DFT results

formula & symmetry & system & experimental value & functional & remark & computed smallest direct gap [eV] \\
\hline
KBiHf$_{2}$O$_{6}$ & Amm2, No. 38 & ε$_{biax}$ = +1.5% in the (100) plane & - & HSE06@PBE & - & 5.376 \\
ZnCdTe$_{2}$ & P3m1, No. 156 & - & - & HSE06@PBE & - & 1.340 \\
AlB$_{5}$N$_{6}$ & Amm2, No. 38 & - & - & HSE03 & - & 4.124 \\
Cs2AlGaS4 & C2 & -2.4% biaxial strain in the (001) plane & - & GW (G₀W₀@PBEsol) & - & 5.057 \\
ZrSiC2 & P3m1 & - & - & HSE06@PBE & - & 1.684 \\
Ga$_{5}$PSb$_{4}$ & Imm2, No. 44 & - & - & PBEsol+D3 & doubtful: the gap is so narrow that the bands may be crossed or inverted & 0.029 \\
GaAlN$_{2}$ & R3m, No. 160 & - & - & GW (G₀W₀@PBEsol) & - & 3.865 \\
LaScO3 & R-3c & at 3 GPa & LaScO3 (Pnma) at ambient pressure: band gap = 6.0 eV (onset of optical conductivity) & PBEsol & - & 4.028 \\
Sn5SeTe4 & C2/m & on the lattice of Pb5SeTe4 & - & LDA & - & 0.191 \\
K$_{4}$PtPdC$_{4}$ & P-3m1, No. 164 & - & - & HSE06@PBE & - & 2.120 \\
InGa$_{3}$N$_{4}$ & P3m1, No. 156 & - & In0.25Ga0.75N (alloy, wurtzite, P63mc): band gap = 2.71 eV (film, spectroscopic ellipsometry) & revPBE+D3(BJ) & - & 0.759 \\
YAlN$_{2}$ & P3m1, No. 156 & - & - & GW (G₀W₀@PBE) & - & 3.238 \\